Calculated properties

We ran PET-OMAD-S (machine-learned potential) on orthorhombic S₂Zr in No. 29 (pressure: 7.5 GPa) and found that its volume is 18.1 Å³/atom.
When Mn4Zn3Pd in Im-3m is calculated with MACE-MPA-0 (machine-learned potential), the volume is 14.3 Å³/atom.
We ran PET-OMAD-S (machine-learned potential) on Cd2ZnSe3 in P3m1 (-1.5% biaxial strain in the (11-20) plane) and found that its volume is 25.8 Å³/atom.
When V3MoNi8 in C2/m (+3.6% shear strain between [001] and [010]) is calculated with PBEsol, the mean distance to the nearest neighbour is 2.464 Å, the shortest distance from Ni to its first shell of neighbours is 2.455 Å and the longest distance from Ni to its first shell of neighbours is 2.576 Å.
We ran PBE on MgCuAsBr in P4/mmm and found that its volume is 20.1 Å³/atom.
When orthorhombic Cd₄STe₃ in No. 25 is calculated with SevenNet-l3i5 (machine-learned potential) (remark: without LO-TO splitting), the highest zone-center phonon is 229 cm-1.
We ran PBEsol on Cs2KAsI6 in Fm-3m (remark: doubtful) and found that its hole mass (harmonic mean over directions) is 1.069 m_e.
We ran EAM (force field) on beta1-AlCu₃ (remark: without LO-TO splitting) and found that its highest zone-center phonon is 267 cm-1.
We ran MACE-MPA-0 (machine-learned potential) on orthorhombic BaCuO₂ in No. 63 and found that its volume is 17.0 Å³/atom.
When FeRhPdSn in F-43m (at 15 GPa) is calculated with PET-OMat-S (machine-learned potential), the volume is 14.4 Å³/atom.
We ran PBEsol on Ga3Al2AsSb4 in Cm (-3% biaxial strain in the (001) plane, other dimensions held) and found that its energy relative to the unstrained cell is 22.17 meV/atom and its mean in-plane stress, positive in tension is -4.487 GPa.
We ran PET-MAD-S 1.6 (machine-learned potential) on Ta4CN in P312 (-1.6% biaxial strain in the (11-20) plane) and found that its energy relative to the unstrained cell is 9.939 meV/atom and its mean in-plane stress, positive in tension is -7.407 GPa.
When trigonal PbSb₄Te₇ in No. 164 is calculated with PBE+D3(BJ), the volume is 31.8 Å³/atom.
We ran PET-OMat-S (machine-learned potential) on trigonal AlAs₂Sb in No. 156 (remark: without LO-TO splitting) and found that its highest zone-center phonon is 237 cm-1.
When rock-salt AsSn in No. 225 is calculated with PET-OMat-S (machine-learned potential), the shear modulus (Hill average) is 38.60 GPa, the Young's modulus (Hill average) is 96.83 GPa, the elastic constant C11 is 163.0 GPa, the elastic constant C12 is 17.08 GPa, the elastic constant C44 is 24.47 GPa and the Poisson's ratio (Hill average) is 0.254.
When TiMo3 in Fm-3m is calculated with PBE, the formation energy is -0.12 eV/atom.
We ran PBEsol on orthorhombic MnTe in No. 36 (+1.5% [010] uniaxial strain, lateral dimensions fixed) (remark: doubtful) and found that its hole mass (harmonic mean over directions) is 1.433 m_e. In experiments on MnTe (hexagonal, P63/mmc), the hole mass is 0.47 m_e (5e+19 carriers per cm³, 77 to 240 K, p-type, from thermopower).
We ran MACE-MPA-0 (machine-learned potential) on Zr2HfCN2 in I4/mmm and found that its elastic constant C44 is 144.8 GPa.
When trigonal GeO₄Si in No. 150 ((0001) biaxial strain, ε = +2%) is calculated with PET-OMat-S (machine-learned potential), the volume is 17.8 Å³/atom.
We ran HSEsol on CrGaS2Br2 in Pmm2 and found that its largest spin moment on one atom is 3.075 μB.
We ran r2SCAN+D3(BJ) on monoclinic Mo₄Se₇Te in No. 8 (+1% uniaxial deformation along [001]) and found that its hole mass (harmonic mean over directions) is 0.969 m_e, its energy relative to the unstrained cell is 0.984 meV/atom and its uniaxial stress, positive in tension is 1.601 GPa.
We ran LDA on orthorhombic CuGaO₆Sn₂ in No. 25 (cell parameters taken from CuInSn₂O₆) and found that its magnetic moment is 0.03 μB/atom.
When Cu4Zn4AsP3 in P-43m is calculated with PBE, the lattice constant a is 5.748 Å, the density is 5.976 g/cm³, the mean distance to the nearest neighbour is 2.465 Å, the shortest distance from Cu to its first shell of neighbours is 2.449 Å and the longest distance from Cu to its first shell of neighbours is 2.963 Å.
We ran PBE+D3(BJ) on trigonal Br₄InNa in No. 156 (-1.5% uniaxial deformation along [112̄0]) and found that its mean transverse strain is 0.542 %.
When tetragonal AlLa₂O₆Ru in No. 123 (pressure: 12 GPa) is calculated with AM05, the density of states within about 0.2 eV of the Fermi level is 0.267 states/eV per atom.
We ran PET-MAD-S 1.6+D3(BJ) (machine-learned potential) on tetragonal Br₂Hg in No. 137 ((001) biaxial strain, ε = -1%) and found that its volume is 32.6 Å³/atom. As measured, unstrained Br2Hg (Cmc21) has a volume of 32.73 Å³/atom (diffraction).
We ran PBE on CdHgSeTe in P3m1 and found that its elastic constant C44 is 11.10 GPa, its Poisson's ratio (Hill average) is 0.350, its longitudinal speed of sound in a polycrystal is 2.953 km/s, its transverse speed of sound in a polycrystal is 1.420 km/s and its elastic Debye temperature is 147.0 K.
When TaMo2CN2 in Amm2 is calculated with MACE-MPA-0 (machine-learned potential), the formation energy is -0.47 eV/atom.
When rhombohedral HgMgS₂ in No. 160 is calculated with PET-MAD-S 1.6 (machine-learned potential), the shear modulus (Hill average) is 16.20 GPa, the Young's modulus (Hill average) is 44.32 GPa, the elastic constant C11 is 83.35 GPa, the elastic constant C12 is 46.37 GPa, the elastic constant C13 is 39.27 GPa and the elastic constant C33 is 87.02 GPa.
When trigonal AlGaN₂ in No. 156 is calculated with PET-OMat-S (machine-learned potential) (remark: without LO-TO splitting), the highest zone-center phonon is 686 cm-1.
When 2H-CuInO₂ in No. 194 is calculated with PBEsol, the volume is 13.8 Å³/atom. Measurements on CuInO2 (R-3m) find a volume of 13.60 Å³/atom (diffraction).
We ran PET-OMat-S (machine-learned potential) on orthorhombic MgPb₂S₂Se in No. 44 (remark: without LO-TO splitting) and found that its highest zone-center phonon is 234 cm-1.